Computed values

* InAl2PAs2 (#119): PET-OMat-S (machine-learned potential) GH 35.00 GPa, Young's modulus (Voigt–Reuss–Hill average) 88.90 GPa, elastic stiffness constant C11 118.9 GPa, elastic stiffness constant C12 27.19 GPa, elastic stiffness constant C13 48.49 GPa, elastic stiffness constant C33 93.80 GPa
* KZnAs (P63/mmc): DFT (LDA) V/N 24.4 A^3/atom; vs lab value: volume = 26.43 Å³/atom (diffraction)
* rutile MgF2 (P42/mnm): DFT-PBEsol compression modulus 98 GPa; vs lab value: bulk modulus = 100.99 GPa (rutile, single crystal, 298 K, adiabatic, Hill average from single-crystal constants, ultrasonic pulse)
* rock-salt AgCl: DFT-PBEsol compression modulus 57 GPa; vs lab value: bulk modulus = 44.17 GPa (rock salt, single crystal, from stiffness constants)
* Ca4SeO3 (#221): DFT (LDA) compression modulus 91 GPa
* gamma-Cu3Sn (#225): PET-OMAD-S (machine-learned potential) V/N 13.9 A^3/atom; vs lab value: Cu3Sn (Cmcm): volume = 14.28 Å³/atom (293 K, diffraction)
* V3HfCN3 (#99): DFT (r2SCAN) (remark: doubtful: it includes the strain energy of another functional's geometry) formation energy from the elements -1.17 eV per atom
* AlB2-type NbB2 (#191): DFT-PBE mean density of states in a window of roughly ±0.4 eV centred on EF 0.340 states/eV per atom
* Ca3GeN (#221): DFT-PBEsol electron-phonon mass enhancement parameter λ 0.422, electron MFP at 300 K 3.517 nm
* beta-Li3N, +3% uniaxial strain along [1-100]: WC strain-induced change in total energy 2.108 meV/atom, uniaxial stress (tension positive) 2.375 GPa
* CdZnTe2 (P-4m2): GW (G₀W₀@PBEsol) computed band gap Eg 1.59 eV
* O3-NaRhO2 (R-3m): DFT-PBEsol V/N 10.7 A^3/atom; vs lab value: volume = 10.75 Å³/atom (diffraction)